r2SCAN meta-GGA predicts that RuPt2Ag (space group No. 123) has a density of 16.26 g/cm³, a mean distance to the nearest neighbour of 2.704 Å, a lattice constant a of 2.754 Å, a lattice constant c of 8.065 Å and a mean distance from the Ag site to its 12 nearest neighbours of 2.867 Å.
DD-r²SCANH gives bismuth oxyselenide (space group No. 139) (at 10 GPa) a calculated smallest direct gap of 2.268 eV.
r2SCAN meta-GGA predicts that CsKScInCl6 (space group No. 146) (remark: doubtful) has a hole mass (harmonic mean over directions) of 1.042 m_e.
DFT-LDA predicts that AlSiTe (space group R-3m) (remark: doubtful: it includes the strain energy of another functional's geometry) has a formation energy of -0.2 eV per atom.
MS-PBEl gives silver gallium selenide (space group No. 156) a density of states within about 0.2 eV of the Fermi level of 0.206 states/eV per atom and a mean Fermi velocity of 2.103 10⁵ m/s.
rVV10 gives α-tin selenide (space group No. 62) (+0.8% uniaxial strain along [100]) an energy relative to the unstrained cell of 0.246 meV/atom and a uniaxial stress, positive in tension of 0.339 GPa.
r²SCAN+SOC gives CuF3 (space group C2/m) a largest spin moment on one atom of 1.125 μB and a largest orbital moment on one atom, in size of 0.068 μB.
HSE06 hybrid DFT gives 4H-zinc sulfide (+2.4% biaxial strain in the (0001) plane) a calculated band gap of 3.3 eV. When unstrained ZnS (4H, P63mc) is measured, the band gap is 3.85 eV.
HSE06 hybrid DFT gives KCuO (space group I4/mmm) (+1.5% biaxial strain in the (001) plane) a calculated band gap of 2.8 eV.
DFT (PBEsol) predicts that V8Ni3Pd (space group No. 12) has a calculated band gap of 0.0 eV.
DFT (PBEsol) gives CsLiTa2O6 (space group No. 25) (remark: doubtful) a bulk modulus of 117 GPa.
r²SCAN-L predicts that Cr2Ta2C3 (space group C2/m) has a density of states within about 0.2 eV of the Fermi level of 0.492 states/eV per atom.
r2SCAN meta-GGA predicts that InGa2BSb4 (space group No. 160) (remark: without LO-TO splitting) has a highest zone-center phonon of 526 cm⁻¹.
HSE06 hybrid DFT gives LuBiV2O8 (space group No. 82) a lowest optical phonon at the zone centre (negative if imaginary) of 64.47 cm⁻¹.
r2SCAN meta-GGA predicts that TaPt2S2Se4 (space group P3m1) (remark: doubtful: it includes the strain energy of another functional's geometry) has a formation energy of -0.6 eV per atom.
PET-OMat-S (machine-learned potential) predicts that Sc4Ru3In (space group P4/mmm) has a shear modulus (Hill average) of 49.80 GPa, a Young's modulus (Hill average) of 130.8 GPa, an elastic constant C11 of 185.5 GPa, an elastic constant C12 of 87.29 GPa, an elastic constant C13 of 85.38 GPa and an elastic constant C33 of 164.4 GPa.
PBEsol+D3(BJ) predicts that ZnIn2SnN4 (space group No. 82) (+2.25% shear strain between [100] and [001]) has an energy relative to the unstrained cell of 1.960 meV/atom and a shear stress of 1.876 GPa.
r2SCAN meta-GGA predicts that potassium tellurate (space group No. 121) has a density of 2.450 g/cm³, a mean distance to the nearest neighbour of 2.065 Å, a lattice constant a of 6.415 Å, a lattice constant c of 8.887 Å and a mean distance from the K site to its 4 nearest neighbours of 2.674 Å.
r2SCAN meta-GGA gives VFe4AlSi2 (space group No. 166) (-1.5% biaxial strain in the (10-10) plane) a volume of 10 Å³ per atom.
r2SCAN meta-GGA predicts that CuAlSn2O6 (space group No. 146) has a density of states within about 0.2 eV of the Fermi level of 0.646 states/eV per atom.
r2SCAN meta-GGA gives CaMgS2O8 (space group No. 164) an electron effective mass of 0.71 electron masses.
HISS gives RuCu2 (space group No. 164) a lowest optical phonon at the zone centre (negative if imaginary) of 101.7 cm⁻¹.
HSE06 hybrid DFT gives Ta7Al (space group Cmmm) a volume of 18 Å³ per atom.
HSE06 hybrid DFT gives Rb2SrOsO6 (space group No. 225) a volume of 16 Å³ per atom.
r²SCAN+D3(BJ) predicts that Sb4Se4BrCl3 (space group No. 156) (-3.6% uniaxial strain along [1-100]) (remark: without LO-TO splitting) has a highest zone-center phonon of 232 cm⁻¹.
DFT (PBEsol) gives Ru2NiAl3 (space group P-3m1) (+3% biaxial strain in the (0001) plane) a volume of 13 Å³ per atom.
rMS-RPBEl predicts that A15 trivanadium silicide (space group No. 223) (+0.8% uniaxial strain along [111]) has a volume of 13 Å³ per atom. In the lab, unstrained V3Si (Pm-3n) shows a volume of 13.15 Å³/atom (diffraction).
HSE12s predicts that Pt2Mo-type VNi2 (space group No. 71) (+1.6% biaxial strain in the (010) plane) has a volume of 11 Å³ per atom. When unstrained VNi2 (Immm) is measured, the volume is 11.57 Å³/atom (diffraction).
DFT-LDA predicts that MgHgO2 (space group No. 166) has a volume of 13 Å³ per atom.
optB88-vdW gives Cd5ZnTe6 (space group No. 156) a calculated band gap of 0.6 eV.
DFT (PBEsol) gives RhPd (space group No. 141) a lowest optical phonon at the zone centre (negative if imaginary) of 158.4 cm⁻¹.
HLE16 predicts that Sr4B2O6BrCl (space group P3m1) (on the lattice of Ba4B2O6BrCl) has a calculated smallest direct gap of 5.120 eV.